compound, symmetry, system, functional, result, measured
Rb3BiO4, P2/c, -, DFT (PBE), volumetric mass density 5.38 g/cm3; E_hull (compound itself excluded from the hull) 57 meV/atom; cohesive energy 3.36 eV per atom, -
CrVI6, P-31m, -, r2SCAN+rVV10, volumetric mass density 5.08 g/cm3; E_hull (compound itself excluded from the hull) 32 meV/atom; cohesive energy 2.82 eV per atom, -
CaGa2As2, #166, -, DFT (r2SCAN), V/N 22.9 Å³ per atom, -
Ni3Ge, #225, -, DFT (r2SCAN), volumetric mass density 9.32 g/cm3; cohesive energy 4.63 eV per atom; N(EF) 0.66 per eV per atom, -
Rh3Sn, #194, -, DFT (PBE), volumetric mass density 11.44 g/cm3; E_hull (compound itself excluded from the hull) 11 meV/atom; cohesive energy 5.33 eV per atom; N(EF) 0.85 per eV per atom, -
CuBe2AlSe4, #121, -, hybrid DFT (HSE06), formation energy from the elements -0.85 eV per atom, -
Sr2CoO3F, #129, -, DFT (PBE), volumetric mass density 5.15 g/cm3; E_hull (compound itself excluded from the hull) 46 meV/atom; cohesive energy 5.06 eV per atom; N(EF) 0.55 per eV per atom, -
K2Se3, Cmc21, -, HSEsol, formation energy from the elements -0.89 eV per atom, -
C15 YAl2, -, -, DFT (r2SCAN), volumetric mass density 3.92 g/cm3; E_hull (compound itself excluded from the hull) -93 meV/atom; cohesive energy 4.36 eV per atom; N(EF) 0.58 per eV per atom, density 3.933 g/cm³ (X-ray density)
CoRe2O8, #164, -, r2SCAN+U, formation energy from the elements -1.79 eV per atom, -
LuSF, #129, -, "r2SCAN, of the electrons alone, at long wavelengths", refractive index 2.337; refractive index anisotropy (Δn) 0.300, -
K2CoS2, #72, -, DFT (PBE), net magnetic moment μ 0.00 μB/atom, -
CoRuP, #62, -, DFT (r2SCAN), volumetric mass density 9.11 g/cm3; cohesive energy 5.29 eV per atom; N(EF) 0.512 per eV per atom, -
EuMg2As2, P-3m1, -, DFT (PBE), net magnetic moment μ 1.40 μB/atom, -
WFe2Be, Fm-3m, -, DFT (PBEsol), net magnetic moment μ 0.00 μB/atom, -
quartz-type BPO4, -, compare: structure, DFT (PBEsol), volume calculated with the PBEsol functional 9.67 Å³ per atom; E_form at the PBEsol level -2.355 eV per atom, volume 9.48 Å³/atom (diffraction)